We ran r²SCAN on PbZn3Se2Te2 (Amm2) (remark: without LO-TO splitting) and found that its highest-frequency Γ mode without LO–TO splitting is 213 1/cm.

When wurtzite indium arsenide (P63mc) is calculated with DFT-LDA (remark: without LO-TO splitting), the highest-frequency Γ mode without LO–TO splitting is 217 1/cm. When InAs (P63mc) is measured, the highest zone-centre phonon is 217.2 cm⁻¹ (nanostructure, 78 K, Raman scattering).